Calculated properties

With TASK, we obtain for orthorhombic HfSnS3 (Pnma, #62) a calculated offset of the lowest direct gap above the band gap from the TASK meta-GGA of 0.00 eV. Calculations on tetragonal ZrPd5Si (P4/mmm, #123) with DFT (r2SCAN) yield a V/N of 16 Å^3/atom. With r2SCAN+rVV10, we obtain for orthorhombic K2AgAu2 (Imm2, #44) a ΔE_f of -0.2 eV per atom. Calculations on cubic Zr3GaN (Pm-3m, #221) with DFT (r2SCAN) yield a magnetization M of 0.0 μ_B/atom. With optB88-vdW, we obtain for rhombohedral Bi2GeTe4 (R-3m, #166) a mass density of 7.13 g cm⁻³ and an energy relative to competing phases of 6 meV atom⁻¹. In experiments on Bi2GeTe4 (R-3m), the density is 7.512 g/cm³ (trigonal, X-ray density). Calculations on rhombohedral Li2TiMoO6 (R3, #146) with r2SCANh yield an electronic dielectric constant of 4.97, a frequency of the softest optical mode at the Brillouin-zone center of 169 1/cm and a wavenumber of the highest vibrational mode at the Brillouin zone center with TO–LO splitting of 931 1/cm. With DFT (r2SCAN), we obtain for tetragonal BaSm2PdO5 (P4/mbm, #127) a bulk modulus B_0 of 140 GPa. With DFT (r2SCAN), we obtain for SrBi4Si3O13 (P63) (temperature: 300) a max. principal κ_L (300 K, BTE, r2SCAN) of 1.00 W/m·K, an isotopically pure average lattice thermal conductivity at 300 K (r2SCAN, BTE) of 0.94 W/m·K, a four-phonon scattering rate of heat-carrying phonons normalized to their total rate at 300 K (Boltzmann equation, r2SCAN functional) of 19.9 %, a phonon mean free path at 50% cumulative lattice thermal conductivity at 300 K (BTE, r2SCAN) of 6.4 nm, a κ_ph,a (300 K, r2SCAN BTE) of 1.00 W/m·K and a BTE-calculated b-direction phonon thermal conductivity κ_ph at 300 K in r2SCAN of 1.00 W/m·K. Calculations on rhombohedral Y6WO12 (R-3, #148) with DFT (r2SCAN) yield a mass density of 5.89 g cm⁻³, an energy relative to competing phases of -9 meV atom⁻¹ and an E_coh per atom of 7.14 eV per atom. Experimentally, Y6WO12 (Fm-3m) has a density of 6000 kg/m³. Calculations on orthorhombic Rb2PdP2 (130) (Cmcm, #63) with r2SCAN+rVV10 (remark: may be polar) yield a surface energy per unit area of 0.5 J m⁻². Calculations on Zn2Sn3O8 (C2/m) with DFT (r2SCAN) yield a magnetization M of 0.0 μ_B/atom. With r2SCAN+rVV10, we obtain for orthorhombic Rb2AgVSe4 (Ibam, #72) a bulk modulus B_0 of 22 GPa. With Boltzmann equation in r2SCAN+rVV10, with Mg's mass set to 65.4, we obtain for MgCd2As2 (I41/acd) (temperature: 300, mass of: Mg, mass: 65.4) a wave-like tunneling fraction of the lattice thermal conductivity at 300 K from the Boltzmann transport equation in r2SCAN with the mass of one element altered of 33.89 %, a r2SCAN BTE 4ph share of heat-carrying phonon scattering at T = 300 K with mass substitution on one element of 11.7 %, a mean free path Λ_50 at which the normalized cumulative κ_lat reaches 0.5 (r²SCAN BTE, one element's mass modified, T = 300 K) of 51.5 nm, a r2SCAN phonon thermal conductivity in the a direction at 300 K from Boltzmann transport theory with one element's mass artificially altered of 0.92 W/m·K, a phonon thermal conductivity along the b axis at T = 300 K from r²SCAN Boltzmann transport calculations with the mass of one atomic species modified of 0.92 W/m·K and a c-axis lattice thermal conductivity at 300 K from the Boltzmann transport equation in r2SCAN with the atomic mass of one element altered of 0.75 W/m·K. With hybrid DFT (HSE06), we obtain for rhombohedral YbOs3PtSb12 (R-3, #148) a calculated energy gap of 0.3 eV. Calculations on cubic MnCo3 (Fm-3m, #225) with DFT (r2SCAN) yield a calculated energy gap of 0.0 eV. Calculations on hexagonal TiCl2 (P6_3/mmc, #194) (no spin) with HSE06+D3 yield a V/N of 18 Å^3/atom. Calculations on tetragonal VO2 (I4/m, #87) with r2SCAN+U yield a V/N of 11 Å^3/atom. Experimentally, VO2 (P21/c) has a volume of 9.84 Å³/atom (diffraction). Calculations on tetragonal VMnFe6 (P4/mmm, #123) with phonons alone in PBEsol, with the spins held in order, at 300 K (remark: relaxed again to a volume 10% smaller than its try's) yield an electron-phonon resistivity ρ_e-ph at T = 300 K of 15.17 micro-ohm cm and a phonon-limited electron mean free path at 300 K of 6.4 nm. With DFT (r2SCAN), we obtain for cubic TiTcRuZn (F-43m, #216) a mass density of 9.23 g cm⁻³, an energy relative to competing phases of 272 meV atom⁻¹, an E_coh per atom of 4.87 eV per atom and a D(E_F) of 0.95 per eV per atom. With DFT (r2SCAN), we obtain for tetragonal Nb2Ni (301) (I4/mcm, #140) (no spin) a surface energy per unit area of 2.7 J m⁻². Calculations on rhombohedral LaAlO3 (temperature: 300, grain: 20) with hybrid DFT (HSE06) yield a lattice thermal conductivity along the most conductive direction at 300 K from the Boltzmann transport equation with HSE06 of 10.60 W/m·K, an isotopically pure mean κ_L at 300 K (HSE06, BTE) of 9.10 W/m·K, a relative weight of the four-phonon channel in the scattering of phonons that carry heat, from HSE06-based Boltzmann transport at 300 K of 10.1 %, a cutoff MFP giving half of the total lattice thermal conductivity at 300 K by the BTE with the HSE06 hybrid functional of 3.9 nm, a BTE-calculated a-axis lattice thermal conductivity κ_L at T = 300 K at the HSE06 level of 8.33 W/m·K and a HSE06 phonon thermal conductivity in the b direction at 300 K from Boltzmann transport theory of 8.33 W/m·K. Experiment gives it a thermal conductivity of 9 W/(m K) (295 K). With r2SCAN+D4, we obtain for trigonal WSeS (P-3m1, #164) a bulk modulus B_0 of 54 GPa. With r2SCAN+rVV10, we obtain for orthorhombic NaAlS2 (012) (Pbca, #61) (remark: perhaps lowered by a distortion) a surface energy per unit area of 0.7 J m⁻². With DFT (r2SCAN), we obtain for orthorhombic Ra2GeO4 (Pnma, #62) a bulk modulus B_0 of 67 GPa. Calculations on orthorhombic Y8Pt8O27 (Pmm2, #25) with DFT (r2SCAN) yield a ΔE_f of -2.2 eV per atom. With DFT (r2SCAN), we obtain for hexagonal Mg13GeO12 (P6_3/mmc, #194) a ΔE_f of -2.7 eV per atom. With r2SCAN+DMFT at 600 K with a fixed double counting, paramagnetic, from the conductivity under 0.5 eV, we obtain for tetragonal CaCoGe (P4/nmm, #129) (double counting: fixed, bands: r2scan, kelvin: 600, wavelength: 5000) a DMFT plasma frequency from the optical conductivity below 0.5 eV of 3.35 eV. Calculations on rhombohedral InSiSe3 (R-3, #148) with HSE06+D3 yield a dominant Raman peak frequency from the HSE06 hybrid functional of 169 1/cm, a Raman scattering efficiency of the strongest peak above 50 cm⁻¹ (HSE06) of 5883.1 10⁻⁹ per cm and steradian, a sum of HSE06 scattering efficiencies of all Raman peaks above 50 cm⁻¹ excluding longitudinal optical phonons of 7457.3 10⁻⁹ per cm and steradian, a fraction of the total integrated Raman intensity in the strongest peak (HSE06) of 79 % and a HSE06 maximum zone-center phonon frequency without the non-analytical term correction of 559 1/cm. Calculations on triclinic AgAu3O6 (P1, #1) (temperature: 900, bands: hse06, carriers: electrons, doping: 19) with strained cells' levels (r2SCAN, without spin-orbit coupling) yield a CBM deformation potential E_def of 3.3 eV. Calculations on orthorhombic Cd5Zn19O24 (Pmm2, #25) with hybrid DFT (HSE06) yield a V/N of 13 Å^3/atom. Calculations on orthorhombic Mo3O7F2 (Amm2, #38) (wavelength: 555, thickness: 200) with DFT (r2SCAN) yield a CIE a* of 34, a b* value of 3, a C* value in CIELAB colour space of 34, a solar absorptance of a flat surface of 52 %, a luminous transmittance in daylight (200 nm film) of 11 % and a hyperbolic window width ΔE of 0.00 eV. With r2SCAN+rVV10, we obtain for triclinic ordered Cs2ZnSn0.5Ge0.5Te4 (P-1, #2) a mass density of 4.88 g cm⁻³, an energy relative to competing phases of 1 meV atom⁻¹ and an E_coh per atom of 2.90 eV per atom.